Computed values

r2SCAN meta-GGA run on WAuCuTe4 in P21/m, #11 finished: largest local moment = 0.19 μB, magnetisation μ0M = 0.00 T, magnitude of the spin polarisation P at the Fermi energy = 0.00 %, E(lowest non-FM order) − E(FM) = -9 meV per magnetic atom
r2SCAN meta-GGA run on lithium vanadium disulfide in P31m, #157 (remark: the magnetic order is undecided) finished: largest local moment = 1.75 μB, magnetisation μ0M = 0.37 T, E(lowest non-FM order) − E(FM) = 0.0 meV per magnetic atom
r2SCAN meta-GGA run on Be6MnC2N2 in R-3m, #166 finished: largest local moment = 4.09 μB, magnetisation μ0M = 0.00 T, E(lowest non-FM order) − E(FM) = -123 meV per magnetic atom
r2SCAN+U run on diiron trioxide in C2/m, #12 finished: largest local moment = 3.91 μB, magnetisation μ0M = 0.00 T, E(lowest non-FM order) − E(FM) = -255 meV per magnetic atom [experiment: Fe2O3 (maghemite (γ), inverse spinel, Fd-3m): saturation magnetisation = 0.522 T; Fe2O3 (α, corundum, R-3c): ordered moment = 5 μB (for Fe)]
r2SCAN meta-GGA run on RuMo2 in I4/mmm, #139 (remark: the magnetic order is undecided) finished: largest local moment = 0.28 μB, magnetisation μ0M = 0.00 T, magnitude of the spin polarisation P at the Fermi energy = 0.00 %, E(lowest non-FM order) − E(FM) = -3 meV per magnetic atom
r2SCAN+U run on TiCuGd2O6 in P21/m, #11 finished: largest local moment = 6.86 μB, magnetisation μ0M = 0.00 T, E(lowest non-FM order) − E(FM) = -37 meV per magnetic atom
r2SCAN meta-GGA run on delafossite silver chromium dioxide finished: largest local moment = 2.40 μB, magnetisation μ0M = 0.00 T, E(lowest non-FM order) − E(FM) = -13 meV per magnetic atom
r2SCAN+U run on CdZn3Ni4Pd2Pt2O16 in C2 finished: largest local moment = 1.68 μB, magnetisation μ0M = 0.00 T, E(lowest non-FM order) − E(FM) = -3 meV per magnetic atom
r2SCAN+U run on CuLuO3 in Pnma, #62 finished: largest local moment = 0.86 μB, magnetisation μ0M = 0.00 T
r2SCAN+U run on MnCs2O3 in Cmcm, #63 (remark: the magnetic order is undecided) finished: largest local moment = 2.50 μB, magnetisation μ0M = 0.26 T, E(lowest non-FM order) − E(FM) = 0.1 meV per magnetic atom
r2SCAN meta-GGA run on PtCo in Pmma, #51 finished: largest local moment = 2.24 μB, magnetisation μ0M = 1.12 T, magnitude of the spin polarisation P at the Fermi energy = 61 %, E(lowest non-FM order) − E(FM) = 64 meV per magnetic atom [experiment: PtCo (L1_0, P4/mmm): saturation magnetisation = 1.01 T (298 K); PtCo (P4/mmm): ordered moment = 1.7 μB (powder, for Co, neutron diffraction)]
r2SCAN+rVV10 run on KMn2HTe2 in P4/mmm finished: largest local moment = 3.79 μB, magnetisation μ0M = 0.00 T, E(lowest non-FM order) − E(FM) = -315 meV per magnetic atom
r2SCAN meta-GGA run on Ge2Nb2N5 in P-3m1 (remark: the magnetic order is undecided) finished: largest local moment = 0.21 μB, magnetisation μ0M = 0.11 T, magnitude of the spin polarisation P at the Fermi energy = 87 %, E(lowest non-FM order) − E(FM) = 0.0 meV per magnetic atom
r2SCAN+rVV10 run on CuFe2P2N5 in Cmc21 finished: largest local moment = 3.04 μB, magnetisation μ0M = 0.00 T, E(lowest non-FM order) − E(FM) = -142 meV per magnetic atom
r2SCAN meta-GGA run on Ni7Sr8H24 in I4/mmm, #139 (remark: the magnetic order is undecided) finished: largest local moment = 0.30 μB, magnetisation μ0M = 0.02 T, magnitude of the spin polarisation P at the Fermi energy = 11 %
r2SCAN+U run on Fe5O6 in Cmc21, #36 finished: largest local moment = 3.88 μB, magnetisation μ0M = 0.21 T, E(lowest non-FM order) − E(FM) = -87 meV per magnetic atom
r2SCAN+U run on MnCoTl2O6 in P21/c, #14 finished: largest local moment = 2.78 μB, magnetisation μ0M = 0.63 T, E(lowest non-FM order) − E(FM) = 10 meV per magnetic atom
r2SCAN+U+rVV10 run on VPtF8 in Pmna, #53 finished: largest local moment = 0.75 μB, magnetisation μ0M = 0.00 T, E(lowest non-FM order) − E(FM) = -10 meV per magnetic atom
r2SCAN+U run on tetragonal Cu3YBa2O6 finished: largest local moment = 0.59 μB, magnetisation μ0M = 0.00 T, E(lowest non-FM order) − E(FM) = -173 meV per magnetic atom [experiment: ordered moment = 0.64 μB (for Cu, low temperature, neutron diffraction)]
HSE06 hybrid DFT run on Mn2GeO6 in C2/m, #12 finished: largest local moment = 2.67 μB, magnetisation μ0M = 0.74 T
r2SCAN+rVV10 run on BiNd2N2 in I4/mmm, #139 (remark: 4f moments left out) finished: largest local moment = 0.58 μB, magnetisation μ0M = 0.18 T, magnitude of the spin polarisation P at the Fermi energy = 56 %, E(lowest non-FM order) − E(FM) = 5 meV per magnetic atom
r2SCANh run on vanadium antimonate in I41md, #109 finished: largest local moment = 1.53 μB, magnetisation μ0M = 0.36 T, E(lowest non-FM order) − E(FM) = 2 meV per magnetic atom
r2SCAN meta-GGA run on Cu5NiGa2S8 in Imm2 finished: largest local moment = 0.80 μB, magnetisation μ0M = 0.00 T, magnitude of the spin polarisation P at the Fermi energy = 0.00 %, E(lowest non-FM order) − E(FM) = -36 meV per magnetic atom
r2SCAN meta-GGA run on Al3Fe9S16 in P-4m2, #115 finished: largest local moment = 3.59 μB, magnetisation μ0M = 0.00 T, magnitude of the spin polarisation P at the Fermi energy = 0.00 %, E(lowest non-FM order) − E(FM) = -172 meV per magnetic atom
r2SCAN meta-GGA run on Ca4Ba3Cs in P4/mmm, #123 finished: largest local moment = 0.05 μB, magnitude of the spin polarisation P at the Fermi energy = 25 %, E(lowest non-FM order) − E(FM) = 10 meV per magnetic atom
r2SCAN+U run on Ti3Cr2GeO11 in P-1, #2 finished: largest local moment = 2.40 μB, magnetisation μ0M = 0.00 T, E(lowest non-FM order) − E(FM) = -10 meV per magnetic atom
r2SCAN meta-GGA run on YHo5N4 in P-3m1, #164 (remark: 4f moments left out; the magnetic order is undecided) finished: largest local moment = 0.43 μB, magnetisation μ0M = 0.08 T, magnitude of the spin polarisation P at the Fermi energy = 25 %, E(lowest non-FM order) − E(FM) = 0.0 meV per magnetic atom
r2SCAN meta-GGA run on KSr3Ti2Ta2O12 in R-3m finished: largest local moment = 0.22 μB, magnetisation μ0M = 0.00 T, magnitude of the spin polarisation P at the Fermi energy = 0.00 %, E(lowest non-FM order) − E(FM) = -5 meV per magnetic atom
r2SCAN meta-GGA run on CuCo9Cs5As10 in P4/n, #85 (remark: the magnetic order is undecided) finished: largest local moment = 0.62 μB, magnetisation μ0M = 0.07 T, magnitude of the spin polarisation P at the Fermi energy = 53 %, E(lowest non-FM order) − E(FM) = 0.0 meV per magnetic atom
r2SCAN meta-GGA run on Ni3MgO6 in C2/m, #12 (remark: the magnetic order is undecided) finished: largest local moment = 0.87 μB, magnetisation μ0M = 0.23 T, magnitude of the spin polarisation P at the Fermi energy = 100 %, E(lowest non-FM order) − E(FM) = 3 meV per magnetic atom
r2SCAN+U run on Cu3GeO4 in C2/m (remark: the magnetic order is undecided) finished: largest local moment = 0.69 μB, magnetisation μ0M = 0.13 T, E(lowest non-FM order) − E(FM) = 0.0 meV per magnetic atom
r2SCAN meta-GGA run on Co4Mn in R-3m, #166 finished: largest local moment = 3.34 μB, magnetisation μ0M = 2.25 T, magnitude of the spin polarisation P at the Fermi energy = 61 %, E(lowest non-FM order) − E(FM) = 189 meV per magnetic atom